First-principles data

When BaSr2Ti3O9 (space group P4/mmm, no. 123) (under biaxial strain of +1.6% in the (001) plane, other dimensions fixed) is calculated with DFT (r2SCAN), the strain energy is 7.695 meV atom⁻¹ and the mean biaxial stress (tension positive) is 6.494 GPa.

We ran PBE+D3(BJ) on Hf3TiS4Se4 (space group P3m1) and found that its lattice parameter a is 3.615 Å, its lattice constant c is 23.48 Å, its density ρ is 6.422 g cm⁻³ and its mean distance to the closest neighbouring atom is 2.553 Å.

We ran DFT-LDA on BN (space group P-6m2) (at 1.5 GPa) (remark: without LO-TO splitting) and found that its top zone-centre optical mode is 1403 cm^-1. When BN (hexagonal, AA' stacking, P63/mmc) at ambient pressure is measured, the highest zone-centre phonon is 1366 cm⁻¹ (Raman spectroscopy).

When MnFeNi2 (space group P4/mmm, no. 123) ((001) in-plane biaxial strain of -2%) is calculated with DFT (PBE), the density of states N(E) averaged over approximately E_F ± 0.4 eV is 0.887 states/eV per atom and the highest spin moment of any atom is 3.075 μ_B.

When GeSi7 (space group R3m, no. 160) ((0001) in-plane biaxial strain of -1.5%) is calculated with GFN1-xTB (tight binding), the mean atomic volume is 21.8 Å^3/atom.

We ran DFT (PBEsol) on In5Al2N7 (space group C2) (-0.8% biaxial strain in the (001) plane) and found that its lattice parameter a is 10.68 Å, its unit cell dimension b is 4.763 Å, its lattice constant c is 7.643 Å, its density ρ is 6.267 g cm⁻³, its mean distance to the closest neighbouring atom is 2.003 Å and its shortest center-to-vertex distance in the In coordination polyhedron is 2.132 Å.

When PAsO4 (space group Pnma) (-0.8% biaxial strain in the (001) plane) is calculated with PBE+D3(BJ), the longest As–neighbour distance in the first coordination sphere is 1.835 Å and the out-of-plane strain normal to (001) is 1.373 %.

We ran DFT (PBE) on WTi4C5 (space group R-3m, no. 166) and found that its mean atomic volume is 10.2 Å^3/atom.